DFT results

Crystal, Space group, System, measured, Method, Remark, Result
tetragonal SiGe, P-4m2, -, -, GFN1-xTB (tight binding), doubtful: the gap is so narrow that the bands may be crossed or inverted, computed smallest direct gap 0.143 eV
Ba5Sb2OSe, P4/mmm, -, -, HSE06, -, computed smallest direct gap 1.160 eV
trigonal Cd2Zn4S3Se3, P3m1, -, -, HSE12s, -, computed smallest direct gap 1.849 eV
cubic NaBaHgBi, F-43m, (111) in-plane biaxial strain of +1.5%, -, LMBJ, -, computed smallest direct gap 1.165 eV
monoclinic LuNbS4, C2/c, -, -, r²SCAN-L, -, computed smallest direct gap 0.637 eV
triclinic C4H8N10O8, P-1, -, -, RS-DDH, -, computed smallest direct gap 5.257 eV
anatase HfO2, -, -, "HfO2 (monoclinic, P21/c): smallest direct gap = 5.61 eV (powder, 300 K, diffuse reflectance)", PBEsol, -, computed smallest direct gap 4.645 eV
monoclinic C22H12S2, P2_1, under 2 GPa pressure, -, r²SCAN+D3(BJ), -, computed smallest direct gap 1.542 eV
monoclinic HfSnS2Se2, P2/m, -, -, HSE06+D3(BJ), doubtful, computed smallest direct gap 1.493 eV
LiZrCoSi, F-43m, -, -, HSEsol, -, computed smallest direct gap 2.513 eV; hole mass (harmonic mean over directions) 0.992 m_e; shear modulus (Hill average) 104.1 GPa; Young's modulus (Hill average) 258.1 GPa; elastic constant C11 292.0 GPa; elastic constant C12 102.2 GPa
monoclinic BaZrS4, C2/c, using the BaTiS4 cell parameters, -, HSE06, -, computed smallest direct gap 2.821 eV
monoclinic YP5, P2_1/m, "uniaxially strained by +3% along [100], zero transverse strain", -, PBEsol, doubtful: the gap is so narrow that the bands may be crossed or inverted, computed smallest direct gap 0.647 eV